Calculations on α-Mg2SiO4 (at 3 GPa) with PBEsol yield a lattice parameter a of 10.09 angstrom, a b of 5.933 angstrom, a c of 4.739 angstrom, a density of 3.293 g/cm^3, an average nearest-neighbor distance ⟨dNN⟩ of 1.755 angstrom and a min. Mg–1NN distance of 2.026 angstrom. Experiment gives Mg2SiO4 (Pnma) a = 10.207, b = 5.984, c = 4.754 Å (diffraction, on the paper's own axes). Experiment gives Mg2SiO4 (forsterite, Pnma) at ambient pressure a density of 3.21 g/cm³ (given as specific gravity). With PBE, we obtain for MoGeSi (I4mm) a lattice parameter a of 3.277 angstrom, a c of 8.083 angstrom, a density of 7.522 g/cm^3, an average nearest-neighbor distance ⟨dNN⟩ of 2.638 angstrom, a min. Mo–1NN distance of 2.644 angstrom and a maximum first-shell bond length around molybdenum of 2.769 angstrom. Calculations on Ga3AlAs2Sb2 (R3m) (+1.5% biaxial strain in the (0001) plane) with PBE yield a lattice parameter a of 4.308 angstrom, a c of 41.16 angstrom, a density of 4.739 g/cm^3, an average nearest-neighbor distance ⟨dNN⟩ of 2.567 angstrom, a min. Sb–1NN distance of 2.659 angstrom and a maximum first-shell bond length around antimony of 2.698 angstrom. Calculations on Zr4PtZn (C2/m) with LDA yield a lattice parameter a of 11.14 angstrom, a b of 3.295 angstrom, a c of 6.477 angstrom, a density of 9.110 g/cm^3, an average nearest-neighbor distance ⟨dNN⟩ of 2.838 angstrom and a lattice parameter β (conventional cell) of 106.5 degrees. With r2SCAN, we obtain for Zn7S6Se (Imm2) (-1.5% biaxial strain in the (001) plane) a lattice parameter a of 3.778 angstrom, a b of 26.48 angstrom, a c of 5.518 angstrom, a density of 4.385 g/cm^3, an average nearest-neighbor distance ⟨dNN⟩ of 2.330 angstrom and a min. Zn–1NN distance of 2.318 angstrom. Calculations on La2ZrTiO7 (Cmc21) (-2% uniaxial strain along [100]) with PBEsol yield a lattice parameter a of 3.909 angstrom, a b of 26.68 angstrom, a c of 5.679 angstrom, a density of 5.931 g/cm^3, an average nearest-neighbor distance ⟨dNN⟩ of 2.022 angstrom and a min. Ti–1NN distance of 1.748 angstrom. With PBE, we obtain for MnP-type NiSi (-1% biaxial strain in the (001) plane) a lattice parameter a of 5.093 angstrom, a b of 3.356 angstrom, a c of 5.664 angstrom, a density of 5.955 g/cm^3, an average nearest-neighbor distance ⟨dNN⟩ of 2.280 angstrom and a min. Ni–1NN distance of 2.280 angstrom. As measured, NiSi (Pnma) has a = 5.175, b = 3.332, c = 5.609 Å (diffraction, on the paper's own axes). As measured, unstrained NiSi (Pnma) has a density of 5.92 g/cm³. Calculations on BaSrTi2O6 (P4mm) (+2% biaxial strain in the (110) plane) with PBEsol yield a lattice parameter a of 3.948 angstrom, a c of 8.103 angstrom, a density of 5.482 g/cm^3, an average nearest-neighbor distance ⟨dNN⟩ of 2.069 angstrom, a min. O–1NN distance of 1.813 angstrom and a maximum first-shell bond length around oxygen of 2.130 angstrom.